Simulation summary

PBEsol gives a neutral indium vacancy in ordered Nb2In0.5Ga0.5C [No. 187] (vs. pure elements, 32 atoms/cell) a formation energy E_f of 2.40 eV.
r2SCAN gives neutral boron in an interstitial position in Al3Ag4 [No. 1] (simulation box of 28 atoms) a greatest distance moved by any host atom of 0.289 Å.
PBEsol gives the (11-20) surface of PtAgCu5Al [R3m] (6.2 Å film) a γ_surf of 1.52 J/m².
r2SCAN+SOC gives the (100) facet of InCdCsP2 [No. 12] (20.5 Å slab) an electron affinity χ of 2.68 eV.
optB88-vdW predicts that a neutral strontium vacancy (site 1 of 2) in Ga2TaSr3O9 [No. 164] (simulation box of 30 atoms) has a density of states within about 0.4 eV of the Fermi energy of 0.636 states/eV per atom.
vdW-DF2 gives the (11-20) facet of Co3Rh2Ru2 [No. 160] (3.9 Å slab) (remark: doubtful: it includes the strain energy of another functional's geometry) a γ_surf of 1.81 J/m².
r2SCAN predicts that Al5Ba4 [No. 194] has a theoretical HOMO-LUMO energy gap ΔEHL of 0.000 eV.
PET-MAD-S 1.6 (machine-learned potential) predicts that TiNH [No. 129] has a volume of 9.6 Å3/atom.
RPA@r2SCAN gives Pd3Ti3Si2Ge [No. 174] a heat of formation of -0.77 eV/atom.
HSE06 gives Ni6CoGe [No. 38] (long dopant–dopant distance) a largest local magnetic moment (spin contribution) of 2.243 μ_B.
r2SCAN predicts that a thallium-on-indium substitution (4-fold site) in orthorhombic barium indate (site fraction 1/8) has a theoretical largest energy gap near the Fermi level of 1.139 eV and a theoretical HOMO-LUMO energy gap ΔEHL of 1.139 eV. Measurements on Ba2In2O5 (Ima2) find an optical gap of 2.94 eV (at an unstated temperature, by diffuse reflectance spectroscopy, on a polycrystal).
LDA (VWN) gives LaNiBi [F-43m] a theoretical largest energy gap near the Fermi level of 0.369 eV and a theoretical HOMO-LUMO energy gap ΔEHL of 0.369 eV.
PBEsol predicts that an antimony-on-niobium substitution in rocksalt niobium monocarbide (site fraction 1/16) has a substitution energy E_sub of 5.91 eV.
PET-OMat-S (machine-learned potential) predicts that InAu2BSe4 [No. 82] has a highest Γ-point phonon frequency of the simulation cell of 504.4 cm-1.
PBEsol predicts that a (110) film of ZrTe (about 10 Å thick, with S for the outermost Te) has a theoretical energy band gap of 0.00 eV.
HSE06 gives a neutral carbon vacancy in Sc4CNO2 [No. 139] (vs. pure elements, 40 atoms/cell) (remark: doubtful: it includes the strain energy of another functional's geometry) a formation energy E_f of 1.98 eV.
rVV10 gives InBiSb2Se6 [No. 8] a lowest ω_opt(Γ) (< 0 if imaginary) of 41.93 cm-1.
vdW-DF3-opt2 gives a neutral nitrogen vacancy in InHf4GeN2 [No. 187] (vs. pure elements, 32 atoms/cell) (remark: doubtful: it includes the strain energy of another functional's geometry) a formation energy E_f of 4.35 eV.
AM05 gives ordered Rb0.75K1.25PdSSe [No. 1] (remark: doubtful: it includes the strain energy of another functional's geometry) a mixing enthalpy with respect to Cm Rb2PdSSe and Cm K2PdSSe of 3.299 meV/atom.
SCAN+rVV10 gives the (11-20) surface of Li2MgZnN2 [R3m] (5.2 Å film) (remark: doubtful: it includes the strain energy of another functional's geometry) a γ_surf of 1.54 J/m².
r2SCAN gives MnPdNi6 [P-6m2] a volume of 11.5 Å3/atom.
HSE06 predicts that the (001) facet of NaHF2 (sodium hydrogen difluoride) [No. 58] (5.2 Å slab) has a theoretical energy band gap of 8.35 eV.
PBEsol predicts that a freestanding sheet of WSTe has an ionization potential of 5.00 eV.
r2SCAN predicts that the neutral fluorine self-interstitial in VTl2F6 [No. 225] (simulation box of 36 atoms) (remark: doubtful: the run may have ended in a false, metastable or unconverged electronic or spin state) has a density of states within about 0.4 eV of the Fermi energy of 0.329 states/eV per atom.